DFT results

We ran hybrid DFT (HSE06) on Al<sub>4</sub>Ir in R-3m, No. 166 and found that its density of states within about 0.2 eV of the Fermi level is 0.353 states/eV per atom. We ran r2SCAN+rVV10 on AgPd<sub>2</sub>Zn in P4/mmm, No. 123 and found that its density of states within about 0.2 eV of the Fermi level is 0.230 states/eV per atom and its mean Fermi velocity is 9.832 10⁵ m/s. We ran OFR2 on AgIn in Cmcm and found that its density of states within about 0.2 eV of the Fermi level is 0.323 states/eV per atom. We ran hybrid DFT (HSE06) on SbSc in P6<sub>3</sub>/mmc, No. 194 and found that its density of states within about 0.2 eV of the Fermi level is 0.145 states/eV per atom. When Ni<sub>3</sub>Ti<sub>4</sub>W in P4/mmm, No. 123 is calculated with vdW-DF3-opt2, the density of states within about 0.2 eV of the Fermi level is 1.233 states/eV per atom. We ran optB88-vdW on TaMo5Pt2 in P-4m2 and found that its density of states within about 0.2 eV of the Fermi level is 1.074 states/eV per atom. We ran r2SCAN+SOC on C<sub>4</sub>NbTaV<sub>2</sub> in Pmmm, No. 47 and found that its density of states within about 0.2 eV of the Fermi level is 0.495 states/eV per atom. When hcp Ni (+3% shear, axes [1-100] and [11-20]) is calculated with MGGAC, the density of states within about 0.2 eV of the Fermi level is 1.022 states/eV per atom, the mean Fermi velocity is 3.651 10⁵ m/s, the spin polarisation near the Fermi level is -73.04 % and the largest spin moment on one atom is 0.715 μB. Experimentally, unstrained Ni (Fm-3m) has an ordered moment of 0.6 μB (for Ni, reduced to saturation at 0 K). When NiAs-type CuSn is calculated with GAM, the density of states within about 0.2 eV of the Fermi level is 0.353 states/eV per atom and the mean Fermi velocity is 11.51 10⁵ m/s. We ran r2SCAN+D3(BJ)-ATM on Bi<sub>2</sub>GaIn<sub>2</sub>P in P3m1, No. 156 and found that its density of states within about 0.2 eV of the Fermi level is 0.092 states/eV per atom. When GeV<sub>6</sub>W in Pm-3, No. 200 is calculated with r2SCAN+SOC, the density of states within about 0.2 eV of the Fermi level is 0.775 states/eV per atom. We ran MS-B86bl on Al<sub>7</sub>Zn<sub>2</sub> in P-31m, No. 162 (remark: doubtful) and found that its density of states within about 0.2 eV of the Fermi level is 0.355 states/eV per atom. We ran DFT (PBEsol) on Ga<sub>2</sub>NP in P3m1, No. 156 (+2.4% biaxial (10-10) strain at constant perpendicular cell length) (remark: doubtful: the average over energy may be far from the value at the Fermi level itself, and can even change the other way) and found that its density of states within about 0.2 eV of the Fermi level is 0.091 states/eV per atom. We ran DFT (LDA) on AlBa<sub>2</sub>O<sub>6</sub>Ru in Fm-3m, No. 225 (+3% shear, axes [110] and [001]) (remark: not the ground state) and found that its density of states within about 0.2 eV of the Fermi level is 0.436 states/eV per atom, its spin polarisation near the Fermi level is 13.73 % and its largest spin moment on one atom is 1.259 μB. When 3R-NbS<sub>2</sub> in R3m, No. 160 (+1.5% shear, axes [11-20] and [0001]) is calculated with DFT (LDA), the density of states within about 0.2 eV of the Fermi level is 0.940 states/eV per atom and the mean Fermi velocity is 2.291 10⁵ m/s. When Al<sub>2</sub>Co<sub>3</sub>Tl in P4/mmm, No. 123 is calculated with SCAN, the density of states within about 0.2 eV of the Fermi level is 0.459 states/eV per atom. We ran DFT (PBEsol) on AlBaPd<sub>2</sub> in P6<sub>3</sub>/mmc, No. 194 and found that its density of states within about 0.2 eV of the Fermi level is 0.480 states/eV per atom, its shear modulus (Hill average) is 21.97 GPa, its Young's modulus (Hill average) is 58.58 GPa, its elastic constant C11 is 106.6 GPa, its elastic constant C12 is 52.28 GPa and its elastic constant C13 is 34.15 GPa. We ran DFT (PBEsol) on Mn<sub>4</sub>NiPd<sub>3</sub> in P4/mmm, No. 123 and found that its density of states within about 0.2 eV of the Fermi level is 0.476 states/eV per atom, its spin polarisation near the Fermi level is -36.53 %, its shear modulus (Hill average) is 59.46 GPa, its Young's modulus (Hill average) is 158.4 GPa, its elastic constant C11 is 209.4 GPa and its elastic constant C12 is 107.8 GPa. We ran hybrid DFT (HSE06) on Co<sub>2</sub>CuTa<sub>2</sub>V in C2/m, No. 12 and found that its density of states within about 0.2 eV of the Fermi level is 0.637 states/eV per atom, its shear modulus (Hill average) is 101.8 GPa, its Young's modulus (Hill average) is 267.3 GPa, its Poisson's ratio (Hill average) is 0.312, its longitudinal speed of sound in a polycrystal is 5.467 km/s and its transverse speed of sound in a polycrystal is 2.856 km/s. We ran DFT (r2SCAN) on HfRuSi<sub>2</sub>Ti in I-4m2, No. 119 and found that its density of states within about 0.2 eV of the Fermi level is 0.530 states/eV per atom, its shear modulus (Hill average) is 59.84 GPa, its Young's modulus (Hill average) is 161.5 GPa, its elastic constant C11 is 233.0 GPa, its elastic constant C12 is 142.3 GPa and its elastic constant C13 is 139.8 GPa. We ran r2SCAN+rVV10 on CuIn<sub>2</sub>SnSr in I4mm, No. 107 (at the lattice parameters of SrAgIn<sub>2</sub>Sn) and found that its density of states within about 0.2 eV of the Fermi level is 0.214 states/eV per atom. We ran rVV10 on GaHgSSe in R3m, No. 160 and found that its density of states within about 0.2 eV of the Fermi level is 0.626 states/eV per atom. When Al<sub>2</sub>Cu<sub>3</sub>Ta in P4/mmm, No. 123 is calculated with optPBE-vdW, the density of states within about 0.2 eV of the Fermi level is 0.318 states/eV per atom. We ran DFT (LDA) on AsCuNi in F-43m, No. 216 and found that its density of states within about 0.2 eV of the Fermi level is 0.531 states/eV per atom and its mean Fermi velocity is 6.905 10⁵ m/s.